Computed values

Compound; Space group; System; Method; Remark; Result; expt.
lanthanum lutetium titanium oxide LaLuTi2O6; #123; -; DFT (PBE); -; volume 11.9 Å³/atom; -
Ga3InO6; Cm; -; DFT (r2SCAN); -; calculated band gap 2.44 eV; (In0.25Ga0.75)2O3 (alloy): band gap 4.55 eV (film)
cesium rubidium bromide Cs2RbBr3; #139; -; DFT (PBEsol); -; volume 44.6 Å³/atom; -
Sr2Br3I; P-6m2; +2.25% biaxial strain in the (10-10) plane, other dimensions held; DFT-LDA; -; electron effective mass 0.40 m_e; -
VS2; -; sheet, on the lattice of TaS2; DFT-LDA; -; calculated band gap 0.00 eV; -
strontium silver zirconium sulfide SrAg2ZrS4; #35; -; DFT (PBE); doubtful; static dielectric constant 14.8; -
tungsten molybdenum nitride WMoN2; #25; -; DFT (PBE); -; "density of states within about 0.2 eV of the Fermi level 0.531 states/eV per atom; mean Fermi velocity 5.363 10⁵ m/s"; -
Al2PAs; #160; uniaxial strain ε = +3% along [0001]; r2SCAN+D4; -; calculated smallest direct gap 2.560 eV; -
La4N3F3; P2/m; -3% biaxial strain in the (001) plane; DFT (PBE); -; "hole mass (harmonic mean over directions) 1.266 m_e; energy relative to the unstrained cell 10.50 meV/atom; mean in-plane stress, positive in tension -3.178 GPa"; -
VTiSi; F-43m; -; DFT (PBEsol); -; magnetic moment 1.10 μB/atom; -
CdInAlO4; R3m; at 15 GPa; DFT (PBE); -; "lattice constant a 3.248 Å; lattice constant c 26.82 Å; density 6.469 g/cm³; mean distance to the nearest neighbour 1.962 Å; shortest distance from Al to its first shell of neighbours 1.815 Å; longest distance from Al to its first shell of neighbours 1.876 Å"; -
copper nickel manganese oxide Cu2NiMn3O8; #166; -; DFT (r2SCAN); -; magnetic moment 0.79 μB/atom; CuNi0.5Mn1.5O4 (alloy, spinel): saturation moment per atom 0.45 μB (4.2 K)
LiMgBi intermetallic; #129; -; DFT (PBEsol); -; "density of states within about 0.2 eV of the Fermi level 0.211 states/eV per atom; shear modulus (Hill average) 20.31 GPa; Young's modulus (Hill average) 51.54 GPa; elastic constant C11 63.72 GPa; elastic constant C12 31.82 GPa; elastic constant C13 21.93 GPa"; -
CaAl2TiO6; P4/mmm; -; rigid-ion Morse (force field); without LO-TO splitting; highest zone-center phonon 866 cm-1; -
HgCd2S2Se; P3m1; -; DFT (PBEsol); -; calculated band gap 0.00 eV; -
WMoSe4; P21/m; -; PBE+D3(BJ); -; volume 20.3 Å³/atom; -
Sb2GaAs3; #44; same cell size and shape as In2GaAs3; DFT (r2SCAN); -; "mean distance to the nearest neighbour 2.527 Å; mean distance from the Sb site to its 4 nearest neighbours 2.754 Å"; -
Ti4NbN5; I4/mmm; -; MACE-MPA-0 (machine-learned potential); -; bulk modulus 256 GPa; -
cadmium mercury sulfide CdHgS2; #115; [110] axis strained by +2%, remaining dimensions unchanged; Stillinger-Weber (force field); -; "energy relative to the unstrained cell 3.019 meV/atom; uniaxial stress, positive in tension 1.917 GPa"; -
indium gallium aluminum nitride InGaAl2N4; #8; uniaxial strain ε = +1.5% along [001]; PET-MAD-S 1.6 (machine-learned potential); -; "energy relative to the unstrained cell 2.298 meV/atom; uniaxial stress, positive in tension 4.122 GPa"; -
h-boron nitride; #194; (0001) plane strained biaxially by -0.75%; rev-vdW-DF2; -; "lattice constant a 2.491 Å; lattice constant c 6.540 Å; density 2.345 g/cm³; mean distance to the nearest neighbour 1.438 Å; shortest distance from B to its first shell of neighbours 1.438 Å; longest distance from B to its first shell of neighbours 1.438 Å"; "unstrained BN (P63/mmc): a = 2.504, c = 6.66 Å; unstrained BN (h-BN, P63/mmc): density 2.27 g/cm³"
W5Mo2; C2/m; -; DFT (PBE); -; calculated band gap 0.00 eV; -
α-WB; I41/amd; -1% uniaxial strain along [110]; DFT (PBEsol); -; volume 10.2 Å³/atom; unstrained WB (I41/amd): volume 10.27 Å³/atom (diffraction)
Pt2Ru3 intermetallic; #139; -; SevenNet-0 (machine-learned potential); -; lowest optical phonon at the zone centre (negative if imaginary) 27.51 cm⁻¹; -